- Pb₂TeS (Imma), on the lattice of In2TeS: DFT-LDA mean density of states in a window of roughly ±0.2 eV centred on EF 0.287 states/eV per atom
- Sc₂Se₂Te, free-standing 2D crystal, -1.5% biaxial strain in its plane: DFT (PBE) computed minimum direct band gap 1.041 eV
- Ge₃Sn₃N₈ (Pm): DFT (PBEsol) heat of formation 0.08 eV per atom
- LaFeSi (P4/nmm), -0.5% uniaxial strain along [110]: DFT (PBEsol) (remark: without LO-TO splitting) highest Γ-point phonon frequency 393 cm⁻¹
- Ga₃Al₃As₅Sb (P3m1), -1% biaxial strain in the (0001) plane: GFN1-xTB (tight binding) V/N 23.3 Å³ per atom
- LaGa₂ (P6/mmm): SevenNet-0 (machine-learned potential) heat of formation -0.71 eV per atom; vs experiment: formation enthalpy -207 kJ/mol (298.15 K, liquid gallium solution calorimetry)
- CaFe₂Sb₃O₈ (Ama2): DFT (r2SCAN) net magnetization 0.00 μB/atom
- KLaHf₂O₆ (P4/mmm): DFT (PBE) (remark: doubtful) me* 1.16 mₑ
- hexagonal-diamond Ge (P63/mmc): MACE-MPA-0 (machine-learned potential) V/N 23.6 Å³ per atom; vs experiment: Ge (Fd-3m): volume 22.64 Å³/atom (298 K, diffraction)
- alpha-aluminum hydride: GW (G0W0@PBE) computed minimum direct band gap 4.730 eV; vs experiment: optical gap 3.72 eV (powder, UV-vis diffuse reflectance absorption edge)
- IrIn6Sn2O8 (Fm-3m): SevenNet-0 (machine-learned potential) heat of formation -1.28 eV per atom
- Ge₂SiN₄ (Imma): DFT (PBEsol) computed VBM–CBM gap 2.29 eV